According to rSCAN, AlSi3 (P-6m2, no. 187) has a density of electronic states g(E) within roughly 0.2 eV on either side of the Fermi level of 0.361 states/eV per atom.
According to PET-OMat-S (machine-learned potential), Mn3Co2RuGe6 (Cmmm, no. 65) has a Voigt–Reuss–Hill shear modulus of 85.22 GPa, an E_Hill of 213.6 GPa, a Poisson's ratio (Voigt–Reuss–Hill average) of 0.253, a polycrystalline longitudinal sound velocity of 5.840 km s⁻¹, a vt (polycrystal) of 3.357 km s⁻¹ and an elastic-constant Debye temperature TD of 450.1 K.
At the rigid-ion Morse (force field) level, MnZn5O6 (Cm, no. 8) (remark: not the ground state; without LO-TO splitting) shows a highest-frequency Γ mode without LO–TO splitting of 658 cm-1.
At the GGA-PBE level, Ga2PSb (P-4m2, no. 115) (+1.2% biaxial strain in the (001) plane) shows a cell volume per atom of 25.5 Å³ per atom.
According to GGA-PBE, CaSnHfTiO6 (F-43m, no. 216) (on the lattice of SrSnHfTiO6) has a computed smallest direct gap of 2.575 eV.
According to MACE-MPA-0 (machine-learned potential), La3Au3As4 (I-43d) has a polycrystalline longitudinal sound velocity of 3.418 km s⁻¹, a vt (polycrystal) of 1.653 km s⁻¹ and an elastic-constant Debye temperature TD of 191.0 K.
According to r²SCAN+rVV10, Sr2GeCrO6 (P-3m1) (remark: doubtful: it includes the strain energy of another functional's geometry) has a formation energy per atom of -2.48 eV atom⁻¹.
When FeTiO3 (R-3) is measured, the volume is 10.53 Å³/atom (diffraction). According to SevenNet-l3i5 (machine-learned potential), FeTiO3 (R3c, no. 161) has a cell volume per atom of 10.9 Å³ per atom.
At the GGA-PBE level, TaNbMoP3 (P-6, no. 174) shows a density of electronic states g(E) within roughly 0.2 eV on either side of the Fermi level of 0.424 states/eV per atom.
At the GGA-PBE level, HfGeSi2O8 (I-4m2) shows an average electron effective mass of 0.37 m0.
Measurements on CdS (F-43m) find a highest zone-centre phonon of 246 cm⁻¹ (film, 4.1 nm, 100 K, in situ resonant Raman). According to GGA-PBEsol, hexagonal CdS (remark: without LO-TO splitting) has a highest-frequency Γ mode without LO–TO splitting of 295 cm-1.
According to GGA-PBEsol, TiNbCu6 (Pmm2, no. 25) has a density of electronic states g(E) within roughly 0.2 eV on either side of the Fermi level of 0.509 states/eV per atom.
At the r²SCAN level, Mo2SSe3 (P3m1, no. 156) (remark: doubtful: it includes the strain energy of another functional's geometry) shows a formation energy per atom of -0.79 eV atom⁻¹.
At the PET-MAD-S 1.6 (machine-learned potential) level, Ag5CuBi2 (Pm, no. 6) shows a cell volume per atom of 19.9 Å³ per atom.
According to r²SCAN, NaPb3 (P4/mmm, no. 123) (-2.25% biaxial strain in the (110) plane, other dimensions held) has an average distance from each atom to its closest neighbor of 3.340 Å, a d_min(Na–first shell) of 3.340 Å and a maximum first-shell bond length around sodium of 3.420 Å.
According to EAM (force field), TiTaCo6 (P4/mmm, no. 123) has an elastic stiffness coefficient c44 of 99.22 GPa, a Poisson's ratio (Voigt–Reuss–Hill average) of 0.336, a polycrystalline longitudinal sound velocity of 5.335 km s⁻¹, a vt (polycrystal) of 2.649 km s⁻¹ and an elastic-constant Debye temperature TD of 381.5 K.
At the GGA-PBEsol level, a two-dimensional crystal of MoW3S2Se6 shows an average electron effective mass of 0.50 m0.
According to PBE+D3(BJ), Cd2GeZnO4 (Amm2, no. 38) (at 6 GPa) has a cell volume per atom of 12.2 Å³ per atom.
According to SevenNet-l3i5 (machine-learned potential), SbAs (R3m) (+3% shear strain between [11-20] and [0001]) (remark: without LO-TO splitting) has a highest-frequency Γ mode without LO–TO splitting of 191 cm-1.
According to GGA-PBEsol, In8SeS4Te3 (Cmm2) (+1.5% uniaxial strain along [001]) has a cell volume per atom of 27.3 Å³ per atom.
According to PBE+D3(BJ), Cu3PAs (Pmm2, no. 25) has a formation energy per atom of 0.13 eV atom⁻¹.
At the GGA-PBE level, Al2B3N4P (Imm2, no. 44) shows a cell volume per atom of 8.9 Å³ per atom.
According to GGA-PBEsol, TaMoS3Se (P3m1, no. 156) (+1.6% biaxial strain in the (0001) plane) has a density of electronic states g(E) within roughly 0.2 eV on either side of the Fermi level of 0.422 states/eV per atom.
At the r²SCAN level, CdCaO2 (P-4m2, no. 115) shows an average electron effective mass of 0.33 m0.
According to r²SCAN, CoPt3AgCd3 (P4mm, no. 99) has a magnetic moment per atom of 0.25 Bohr magnetons per atom.
At the r²SCAN level, Pt3Co5Si8 (Cm) (remark: doubtful: it includes the strain energy of another functional's geometry) shows a formation energy per atom of -0.54 eV atom⁻¹.
At the r²SCAN level, ZrTi3Si8 (Amm2, no. 38) (-0.75% uniaxial strain along [100]) shows a maximum first-shell bond length around silicon of 3.157 Å and an average Poisson strain of 0.195 %.
Experimentally, AgNiO2 (R-3m) has a volume of 11.45 Å³/atom (diffraction). According to GGA-PBE, delafossite AgNiO2 (R-3m, no. 166) has a cell volume per atom of 11.7 Å³ per atom.
According to r²SCAN+D3(BJ), Al3B5As8 (P3m1, no. 156) has a formation energy per atom of 0.18 eV atom⁻¹.
Measurements on unstrained HgI (I4/mmm) find a volume of 34.92 Å³/atom (150 K, diffraction). According to BLYP+D3(BJ), moschelite (HgI) (+1.5% uniaxial strain along [100]) has a cell volume per atom of 31.3 Å³ per atom.
According to BLYP, a two-dimensional crystal of GeSnS2Se2 has an EA of 5.47 eV.
According to GGA-PBE, NiCu2Zn (P4/mmm, no. 123) (+2% biaxial strain in the (001) plane, other dimensions held) has a density of electronic states g(E) within roughly 0.2 eV on either side of the Fermi level of 0.288 states/eV per atom and an average Fermi velocity of 6.327 10⁵ m/s.